According to DFT (LDA), Mg2Hg2SeTe3 [Pm] has a volume of 31.8 Å³/atom. At the DFT-PBE level, CaPbSn2O6 [P4/mmm] shows an energy of formation of -1.68 eV/atom. At the DFT-PBEsol level, Ca2TiNbO6 [P4/mmm] shows a volume of 12.0 Å³/atom. At the DFT-PBE level, CaLaSn6 [P4/mmm] (+2% isotropic strain within the (110) plane) shows a density of states within about 0.2 eV of the Fermi level of 0.494 states/eV per atom. At the DFT-PBE level, Y2ScAlN4 [Pmm2] (on the lattice of Y2GaAlN4) shows a mean distance to the nearest neighbour of 2.046 Å and a mean distance from the Sc site to its 3 nearest neighbours of 2.038 Å. According to rSCAN, molybdenum diboride [P63/mmc] has a density of states within about 0.4 eV of the Fermi level of 0.274 states/eV per atom. At the DFT-r2SCAN level, W2MoS9 [Cmmm] (pressurized to 1 GPa) shows a longest distance from Mo to its first shell of neighbours of 2.339 Å and a change in volume of -1.290 %. At the LDA (VWN) level, copper(II) fluoride [P42/mnm] shows a density of states within about 0.2 eV of the Fermi level of 1.179 states/eV per atom and a largest spin moment on one atom of 0.000 μB. In experiments on CuF2 (P21/c), the ordered moment is 0.75 μB (for Cu, at 1.9 K, by neutron diffraction, on a powder). At the AM05 level, HfSnSi2O8 [Pm] (+2% isotropic strain within the (001) plane) shows a hole mass (harmonic mean over directions) of 1.687 m_e. According to DFT-r2SCAN, double perovskite Cs2AgInF6 [Fm-3m] has a volume of 18.6 Å³/atom. According to DFT-PBE, CdZn3S2Se2 [Cmm2] has a volume of 23.2 Å³/atom. At the DFT-PBE level, Hf2CoNi3Si4 [C222] (+0.75% biaxial strain in the (001) plane) shows a density of states within about 0.2 eV of the Fermi level of 0.552 states/eV per atom, a spin polarisation near the Fermi level of 3.47 %, a largest spin moment on one atom of 0.595 μB, an energy relative to the unstrained cell of 1.451 meV/atom and a mean in-plane stress, positive in tension of 2.404 GPa. According to DFT-PBE, RuV4TaO12 [Cmmm] has a density of states within about 0.4 eV of the Fermi level of 0.386 states/eV per atom, a spin polarisation near the Fermi level of 69.20 % and a largest spin moment on one atom of 1.041 μB. According to DFT-PBEsol, cubic perovskite barium titanate (biaxially strained by +1.6% in the (001) plane, cell otherwise fixed) has an energy relative to the unstrained cell of 7.600 meV/atom and a mean in-plane stress, positive in tension of 6.230 GPa. At the GFN1-xTB (tight binding) level, AlB3N4 [C2/m] (pressurized to 2 GPa) (remark: doubtful: it relaxed to a cell whose proportions differ from the given one's by over 8%) shows a computed smallest direct gap of 1.324 eV. At the PET-OMat-S+D3(BJ) (machine-learned potential) level, RbBe2BO3F2 [R32] (-2.4% isotropic strain within the (0001) plane) shows an energy relative to the unstrained cell of 11.99 meV/atom and a mean in-plane stress, positive in tension of -6.428 GPa. At the DFT-PBEsol level, CoMnCSe [Pmn21] (with the lattice vectors of CoMnCTe) shows a density of states within about 0.2 eV of the Fermi level of 0.568 states/eV per atom, a spin polarisation near the Fermi level of -3.48 % and a largest spin moment on one atom of 2.278 μB. At the rigid-ion Morse (force field) level, SnGeO4 [F-43m] shows a volume of 24.7 Å³/atom. At the DFT (LDA) level, CdI2-type zirconium diselenide (remark: doubtful: it includes the strain energy of another functional's geometry) shows an energy of formation of -1.34 eV/atom. According to DFT-r2SCAN, platinum diantimonide [P-3m1] has a volume of 23.9 Å³/atom. As measured, PtSb2 (Pa-3) has a volume of 22.28 Å³/atom (diffraction). According to DFT-PBE, Al6P2As3Sb [Cm] (remark: without LO-TO splitting) has a top optical phonon of 397 cm-1. According to DFT-HSE06, CuAu-ordered InGaP2 has a computed band gap of 1.64 eV. Experiment gives Ga0.5In0.5P (alloy, F-43m) a band gap of 1.98 eV. At the LDA (VWN) level, NbW2CN2 [P-6m2] (+2.4% uniaxial deformation along [0001]) shows a computed band gap of 0.00 eV. According to DFT-r2SCAN, BaSnZr2O6 [I-42m] has a density of 6.184 g/cm³, a mean distance to the nearest neighbour of 2.220 Å, a lattice constant a of 5.843 Å, a lattice constant c of 8.407 Å and a mean distance from the Sn site to its 8 nearest neighbours of 2.762 Å. According to DFT-PBEsol, Mg4SeTe3 [P-4m2] (-0.75% isotropic strain within the (100) plane) has a lattice constant c of 12.42 Å, a density of 3.720 g/cm³, a mean distance to the nearest neighbour of 2.707 Å, a shortest distance from Se to its first shell of neighbours of 2.601 Å, a longest distance from Se to its first shell of neighbours of 2.610 Å and a strain normal to the (100) plane of 0.753 %. According to DFT-PBE, Si2Bi3PO14 [P1] has a computed band gap of 0.61 eV. According to DFT-PBEsol, Ni2AlO4 [Fd-3m] (remark: doubtful) has a density of states within about 0.4 eV of the Fermi level of 0.521 states/eV per atom and a spin polarisation near the Fermi level of 68.07 %. At the MS2 level, KTaS3 [R3m] (pressurized to 2 GPa) shows a computed band gap of 0.59 eV. According to DFT-r2SCAN, GaAl2Sb2As [P3m1] has a volume of 27.0 Å³/atom. At the PW91 level, a 2D sheet of SrPbPCl shows a computed band gap of 1.54 eV. At the PBE0@PBE level, tetragonal zinc fluoride shows a computed smallest direct gap of 6.901 eV. Measurements on it find a band gap of 7.0 eV. At the DFT-PBE level, PbSc2B2Se7 [R32] shows a mean electron mass of 2.36 m_e.